PET-OMat-S (machine-learned potential) run on zinc-blende GaAs (space group F-43m), -1.5% biaxial strain in the (001) plane finished: volume per atom = 23 A^3/atom; vs experiment: unstrained GaAs (F-43m): volume 22.59 Å³/atom (diffraction)
SevenNet-0+D3(BJ) (machine-learned potential) run on Al2AsBi (space group P-4m2) finished: minimum optical phonon frequency ω_min at the Γ point (imaginary modes negative) = 74.13 cm-1
DFT-PBE run on AlBi2In (space group Pmm2), keeping the InAlSb2 lattice finished: electronic DOS in a window of about ±0.2 eV centered on the Fermi energy = 0.422 states/eV per atom, Fermi-surface average of vF = 9.654 10⁵ m/s
SevenNet-l3i5+D3(BJ) (machine-learned potential) run on N2NbTa (space group Imm2) finished: formation enthalpy = -1.1 eV/atom
DFT-PBE run on GeO4Si (space group Cmmm) finished: minimum optical phonon frequency ω_min at the Γ point (imaginary modes negative) = 184.9 cm-1, average high-frequency dielectric constant = 3.942, long-wavelength index of refraction (isotropic average) = 1.986
DFT-PBEsol run on NbO6RuTa (space group C2/m) finished: D_calc = 7.700 g/cm^3, ⟨dNN⟩ = 1.983 angstrom, a-axis lattice constant = 8.984 angstrom, b-axis lattice constant = 6.726 angstrom, unit cell dimension c = 7.389 angstrom, lattice parameter β (conventional cell) = 114.5 degrees
r2SCAN+rVV10 run on Ni3PtSi4Ti4 (space group Pm), (001) in-plane biaxial strain of -2.4% (remark: doubtful: the average over energy may be far from the value at the Fermi level itself, and can even change the other way) finished: electronic DOS in a window of about ±0.4 eV centered on the Fermi energy = 0.433 states/eV per atom
rVV10 run on Mo3Te8W (space group Pmm2) finished: direction-averaged hole mass mh (harmonic mean) = 1.438 m_e, polycrystalline shear modulus in the Voigt-Reuss-Hill approximation = 27.07 GPa, Young's modulus (Voigt–Reuss–Hill average) = 66.35 GPa, isotropic Poisson ratio (VRH) = 0.226
SCAN run on S (space group P3221), at 1.5 GPa finished: direction-averaged hole mass mh (harmonic mean) = 0.641 m_e
PET-OMat-S (machine-learned potential) run on MnCoPd3Ni3 (space group P-4m2), +0.5% biaxial strain in the (001) plane finished: volume per atom = 13 A^3/atom
HSE06@PBE run on MoS2, 2D form, isotropic in-plane strain of -1.2% finished: ionization potential = 6.0 eV
PET-OMat-S (machine-learned potential) run on AlCoCuTi (space group P4mm) finished: elastic constant C44 = 85.25 GPa, isotropic Poisson ratio (VRH) = 0.315, longitudinal sound speed in the polycrystalline material = 5.863 km/s, isotropic aggregate VS = 3.047 km/s, Debye temperature from elastic wave velocities = 430.3 K
DFT-PBE run on cubic SrRuO3 (space group Pm-3m) finished: DOS spin polarization near EF = 4.87 %
DFT-PBE run on O6Pb2SnZr (space group I4mm) finished: electron band mass = 0.33 m_e
optB88-vdW run on VO2 (space group Fm-3m), at 6 GPa finished: total magnetic moment per atom = 0.3 μB per atom
HSE06@PBE run on Li2O (space group Fm-3m), (111) in-plane biaxial strain of -1% finished: theoretical Eg (direct) = 7.265 eV
PET-OMAD-S+D3(BJ) (machine-learned potential) run on GeN8Sn5 (space group Pm) finished: formation enthalpy = 0.1 eV/atom
PET-OMAD-S (machine-learned potential) run on GeSe2Sn (space group P4/mmm) finished: formation enthalpy = -0.3 eV/atom
DFT-PBE run on Fe3Sn (space group Fm-3m) finished: volume per atom = 14 A^3/atom; vs experiment: Fe3Sn (P63/mmc): volume 13.98 Å³/atom (diffraction)
PET-OMat-S (machine-learned potential) run on Al4P2SeTe (space group Fmm2), under 6 GPa pressure finished: volume per atom = 19 A^3/atom
optB88-vdW run on C2GeSn (space group Cm), (001) in-plane biaxial strain of +1% finished: theoretical Eg (direct) = 1.759 eV
DFT-PBE run on SrMg2CaH8 (space group P-3m1) (remark: doubtful) finished: direction-averaged hole mass mh (harmonic mean) = 1.606 m_e
DFT-PBEsol run on Ag5Br2Cl3 (space group Immm) finished: volume per atom = 21 A^3/atom
PET-MAD-S 1.6 (machine-learned potential) run on CuGaO8W2 (space group C2/c), (100) in-plane biaxial strain of -1% finished: volume per atom = 11 A^3/atom